We ran SevenNet-0+D3(BJ) (machine-learned potential) on BaPbTi$_{2}$O$_{6}$ (P4mm) and found that its cell volume per atom is 12.7 A^3/atom.

We ran RPBE on MnS (P63/mmc) and found that its theoretical E$_{gap}$ is 0.00 eV.

When tetrataenite (NiFe) (+1% uniaxial deformation along [100], cell otherwise fixed) is calculated with PBE, the net spin moment is 1.64 μB/atom. In the lab, unstrained NiFe (alloy, Fm-3m) shows a saturation moment per atom of 1.64 μB (magnetic induction).

When ordered Hg$_{0.5}$Cd$_{0.5}$S (P6$_{3}$mc) (strained +2.25% in shear between [0001] and [11-20]) is calculated with B3PW91, the theoretical E$_{gap}$ is 1.33 eV.

We ran PBEsol on Mn2Sb (P4/nmm) (spins ferromagnetic) and found that its net spin moment is 1.73 μB/atom. Experimentally, Mn2Sb (tetragonal, P4/nmm) has a saturation moment per atom of 0.627 μB.

When VGe$_{2}$As (R3m) is calculated with rev-vdW-DF2, the theoretical E$_{gap}$ is 0.00 eV.

We ran PBE on antiperovskite Fe$_{3}$RhN and found that its cell volume per atom is 11.3 A^3/atom.

We ran PBE on TiNbAl$_{6}$ (C2/m) (+2% biaxial (100) strain at constant perpendicular cell length) and found that its electronic DOS in a window of about ±0.2 eV centered on the Fermi energy is 0.347 states/eV per atom.

We ran r2SCAN on HfSi$_{5}$N$_{8}$ (I-4) and found that its effective mass of electrons is 0.81 m_e.

When CaMn$_{2}$P$_{2}$ (P-3m1) (↑↓↑↓ spin stacking of (11-20) planes) is calculated with PBEsol, the volumetric mass density is 4.340 g/cc and the mean distance to the closest neighbouring atom is 2.337 Å.

We ran rVV10 on a sheet of SnPtS2Se2 (-1.2% biaxial strain in its plane) (remark: doubtful) and found that its ionization energy is 5.91 eV.

We ran PBE on TiSiO4 (Cmmm) (+1% biaxial strain in the (001) plane) and found that its lowest Γ-point phonon frequency excluding acoustic modes (imaginary reported as negative) is -83.55 cm-1.

When In6Ga2Se5S3 (Pm) (-2.4% biaxial strain in the (001) plane) is calculated with LDA, the effective mass of electrons is 0.12 m_e.

We ran PBE on Pb$_{4}$Sn$_{3}$Te$_{7}$ (C2/m) (+2% uniaxial deformation along [100]) and found that its theoretical minimum direct band gap is 0.364 eV.

When ordered Hg$_{0.5}$Zn$_{0.5}$S (P3m1) is calculated with PBEsol (remark: doubtful: the gap is so narrow that the bands may be inverted), the effective mass of electrons is 0.05 m_e.

When gupeiite (Fe$_{3}$Si) is calculated with PBE, the net spin moment is 1.25 μB/atom. In experiments on Fe3Si (Fm-3m), the saturation moment per atom is 1.2 μB (saturation magnetization).

When hexagonal-diamond Ge is calculated with PBEsol, the a-axis lattice constant is 4.008 Å, the unit-cell parameter c is 6.602 Å, the volumetric mass density is 5.252 g/cc, the mean distance to the closest neighbouring atom is 2.458 Å and the shortest distance between germanium and a neighbouring atom is 2.458 Å. When Ge (P63/mmc) is measured, a = 3.986, c = 6.577 Å (nanostructure, synchrotron X-ray diffraction). When Ge (α, Fd-3m) is measured, the density is 5.32 g/cm³.

When α-SnSe (Pnma) (strained +2.4% in shear between [001] and [100]) is calculated with rVV10, the lowest Γ-point phonon frequency excluding acoustic modes (imaginary reported as negative) is 23.54 cm-1.

When ordered InSe$_{0.5}$S$_{0.5}$ (P3m1) (P = 4.5 GPa) is calculated with PBE+D3(BJ), the directionally averaged hole effective mass (harmonic mean) is 0.308 m_e.

We ran r2SCAN on Ir$_{2}$Ni (P-3m1) (in the Co$_{2}$Ni lattice) and found that its mean distance to the closest neighbouring atom is 2.410 Å and its average nearest-neighbor distance at the 12-coordinate Ir site is 2.482 Å.

When TiSnSe$_{4}$ (P3m1) is calculated with B3PW91 (remark: doubtful: the step to a band edge, which was taken from another method's bands, may not hold here), the theoretical minimum direct band gap is 1.211 eV.

We ran SCAN on rhombohedral BiFeO$_{3}$ (P = 8 GPa) and found that its maximum site-projected spin moment is 3.937 μB. Measurements on BiFeO3 (rhombohedrally distorted perovskite, R3c) at ambient pressure find an ordered moment of 4.11 μB (single crystal, for Fe).

We ran r2SCAN on RuCo$_{2}$NiSi$_{8}$ (Cm) (+2% uniaxial deformation along [001]) and found that its electronic DOS in a window of about ±0.4 eV centered on the Fermi energy is 0.321 states/eV per atom.

We ran RPBE on Li8S3O (Pm-3m) and found that its cell volume per atom is 14.1 A^3/atom.

We ran GLLB-SC on orthorhombic tridymite (SiO$_{2}$) (C222$_{1}$) and found that its theoretical E$_{gap}$ is 9.96 eV. When SiO2 (quartz, P3121) is measured, the band gap is 9.0 eV (approximate).

When Cu2GaAlO4 (P-3m1) (+1% uniaxial strain along [11-20]) is calculated with PBEsol (remark: without LO-TO splitting), the highest Γ-point phonon frequency is 773 cm-1.

We ran LDA on a sheet of ZrVAs2Cl2 and found that its formation energy is -0.78 eV/atom.

When Li$_{4}$TaBiNb$_{2}$O$_{12}$ (R3) (+3% uniaxial deformation along [0001]) is calculated with PBEsol, the average transverse strain is -0.811 %.

We ran PBEsol on PbSi$_{3}$ (R3m) (in the SnSi$_{3}$ lattice) and found that its electronic DOS in a window of about ±0.2 eV centered on the Fermi energy is 0.126 states/eV per atom.

When ordered PdGe$_{0.5}$Si$_{0.5}$ (Pmn2$_{1}$) is calculated with r2SCAN, the cell volume per atom is 15.5 A^3/atom.

We ran PET-OMat-S (machine-learned potential) on Pd$_{2}$AuAg (C2/m) and found that its bulk modulus B$_{0}$ is 136 GPa.

When InYbAl$_{2}$O$_{6}$ (P-3m1) (P = 10 GPa) is calculated with PBEsol, the effective mass of electrons is 0.40 m_e.